Calculated properties

When TaNb3S8 (C2/m) is calculated with vdW-DF3-opt2, the enthalpy of formation is -1.21 eV per atom.
We ran SCAN on rock-salt magnesium selenide (Fm-3m, no. 225) ((110) plane strained biaxially by +4.5%) and found that its energy difference ΔE with respect to the unstrained lattice is 34.33 meV/atom and its average in-plane stress (σxx + σyy)/2 (tensile > 0) is 5.747 GPa.
When Br6Cs2Pb (Fm-3m, no. 225) (cell parameters taken from Cs2TiBr6) is calculated with HSE06, the calculated band gap is 1.39 eV.
We ran r²SCAN on BaHMgP (P6_3mc, no. 186) (remark: without LO-TO splitting) and found that its highest-frequency Γ mode without LO–TO splitting is 1187 1/cm.
When O2PbZr2 (I4/mmm, no. 139) is calculated with HSE06, the DOS within ~0.4 eV of EF is 0.371 states/eV per atom.
When Hg2Cd3S5 (R3m) is calculated with r2SCAN+D4, the enthalpy of formation is -0.62 eV per atom.
We ran rVV10 on Pt3TeSOSe3 (Cm) and found that its mean atomic volume is 20.9 Å³ per atom.
We ran LDA on indium phosphide (InP) (P4_2/mnm, no. 136) (remark: without LO-TO splitting) and found that its highest-frequency Γ mode without LO–TO splitting is 353 1/cm. Experimentally, InP (F-43m) has a highest zone-centre phonon of 304 cm⁻¹ (at room temperature, by Raman scattering, on a single crystal).
When NbNiCuAl (P-6m2) is calculated with PBEsol, the DOS within ~0.2 eV of EF is 0.467 states/eV per atom, the arithmetic mean of the Voigt and Reuss shear moduli is 89.22 GPa, the Hill Young's modulus EH is 230.0 GPa, the c11 is 297.6 GPa, the c12 is 124.6 GPa and the c13 is 112.1 GPa.
We ran B3LYP on Al4Cl4S3Se (P3m1, no. 156) (remark: doubtful: it includes the strain energy of another functional's geometry) and found that its alloy formation enthalpy from the P3m1 parent compounds AlSCl and AlSeCl is 1.721 meV/atom.
When GaInSTe3Zn (P1, no. 1) is calculated with HSE06, the mean atomic volume is 30.1 Å³ per atom.
When Ag2CaGa (R-3m, no. 166) is calculated with PBEsol, the θD from elastic constants is 229.4 K.
We ran GFN1-xTB (tight binding) on GeSi (Amm2, no. 38) (cell parameters taken from SiSn) (remark: without LO-TO splitting) and found that its highest-frequency Γ mode without LO–TO splitting is 313 1/cm. Experimentally, Si0.5Ge0.5 (diamond-type random alloy, Fd-3m) has a highest zone-centre phonon of 490 cm⁻¹ (film, 300 K, Raman scattering).
When Cl3Mg3P (Pm-3m, no. 221) is calculated with HSE06, the calculated band gap is 3.31 eV.
We ran r²SCAN on CaPd3Sc2 (P4/mmm, no. 123) (cell parameters taken from CaSc2Ni3) (remark: without LO-TO splitting) and found that its highest-frequency Γ mode without LO–TO splitting is 283 1/cm.
When Cs2NbO4Rb (I-42m, no. 121) is calculated with SevenNet-0 (machine-learned potential), the bulk modulus K is 23 GPa.
When C3Ca3Se (P-6m2, no. 187) (uniaxial [0001] strain of -1.5%) is calculated with SG4, the mean atomic volume is 18.3 Å³ per atom.
When GdHO (P4/nmm, no. 129) is calculated with PBEsol, the c44 is 90.34 GPa, the maximum spin magnetic moment on a single atom is 6.861 μB, the VRH Poisson's ratio is 0.235, the polycrystalline longitudinal sound velocity is 5.465 km/s, the polycrystalline shear wave velocity is 3.214 km/s and the θD from elastic constants is 476.8 K.
When Cd3MgS3Se (P3m1, no. 156) (under an applied pressure of 2 GPa) is calculated with HSE03, the lowest optical-branch frequency at the BZ center (negative for an imaginary mode) is 31.96 1/cm.
When CaFe2PSi (I4mm, no. 107) is calculated with LDA (VWN), the calculated band gap is 0.00 eV.
When AlBa2O6W (Fm-3m, no. 225) is calculated with HSE06, the calculated band gap is 0.00 eV.
We ran HSE06 on AsBe2Li2P (P4mm, no. 99) and found that its calculated direct gap Eg,dir is 2.113 eV.
When PbSnSeTe (Amm2) is calculated with rev-vdW-DF2, the mean atomic volume is 30.3 Å³ per atom.
We ran r²SCAN on B1 hafnium nitride (shear strain of +3.6% between the [110] and [001] directions) and found that its DOS within ~0.2 eV of EF is 0.291 states/eV per atom, its mean magnitude of the group velocity on the Fermi surface is 11.10 10⁵ m/s, its intraband plasma frequency ωp (isotropic average) is 9.240 eV, its ρ0λ averaged over transport directions is 6.743 10⁻¹⁶ Ω m², its energy difference ΔE with respect to the unstrained lattice is 5.483 meV/atom and its shear stress τ is 4.266 GPa. As measured, HfN (Fm-3m) has a plasma energy of 8.01 eV (film, 295 K, Drude-Lorentz fit to published optical spectra).